First-principles data

Formula & Space group & Case & Functional & Remark & Result & measured \\
\hline
MoW$_{5}$S$_{3}$Te$_{9}$ & P3, no. 143 & pair in the close arrangement & PET-OMAD-S (machine-learned potential) & doubtful: it includes the strain energy of another functional's geometry & binding energy E$_{b}$ of the defect pair (negative for attraction) -0.009 eV & - \\
ZrReS$_{4}$ & C2/m, no. 12 & - & LDA & doubtful: it includes the strain energy of another functional's geometry & formation enthalpy -1.15 eV per atom & - \\
ScCu$_{2}$O$_{4}$ & I4$_{1}$/a, no. 88 & - & r2SCAN+D3(BJ) & - & DOS within ~0.4 eV of E$_{F}$ 0.255 states/eV per atom; spin polarization near E$_{F}$ 89.46 %; maximum site-projected spin moment 0.339 μ_B & - \\
Co3Ni3Cu & R3m & - & r²SCAN & - & formation enthalpy 0.02 eV per atom & - \\
CuSbS$_{2}$ (copper antimony disulfide) & C2/c, no. 15 & (001) slab, 10.6 Å slab & MS-B86bl & - & calculated minimum vertical band gap 0.205 eV & bulk CuSbS2 (Pnma): smallest direct gap = 1.6 eV (300 K, optical absorption) \\
ZrOsAs & P-62m & (10-10) surface, 5.7 Å film & HSE06 & - & work function φ 3.92 eV & - \\
ZrTiSe$_{4}$ & C2/m, no. 12 & two-dimensional crystal, 1 layer thick & HSE06+D3(BJ) & doubtful: this k-mesh is coarse for a metal & conduction band minimum below the vacuum level 5.22 eV & - \\
Nb2SSe3 & P-6m2 & Ta substituting for Nb (site 1 of 3), 1 in 12 & HSE06+D3(BJ) & - & energy of substitution -0.06 eV & - \\
RuAl$_{6}$ & Cmcm, no. 63 & palladium substituting for aluminum (site 3 of 3), 1-in-24 replacement & vdW-DF-C09 & - & DOS within ~0.4 eV of E$_{F}$ 0.273 states/eV per atom & - \\
calcite-type titanium borate & - & - & r²SCAN & - & maximum site-projected spin moment 0.815 μ_B & - \\
SiBiTe$_{3}$ & - & neutral tellurium-on-bismuth antisite in a sheet, supercell size: 30 atoms & HSE06+SOC & doubtful & net spin magnetic moment per cell 0.261 μ_B; maximum site-projected spin moment 0.100 μ_B; largest orbital moment magnitude on any atom 0.063 μ_B & - \\
shcherbinaite (vanadia) & - & germanium substituting for vanadium, 1-in-8 replacement & HSE06 & doubtful: it relaxed to a cell whose proportions differ from the given one's by over 8% & calculated largest eigenvalue gap in the neighborhood of the Fermi level 3.413 eV; calculated HOMO-LUMO energy gap ΔE$_{HL}$ 3.413 eV; net spin magnetic moment per cell 1 μ_B; maximum site-projected spin moment 0.806 μ_B & undoped V2O5 (orthorhombic layered (Pmmn)): optical gap = 2.3 eV (single crystal, 300 K, transmission EELS) \\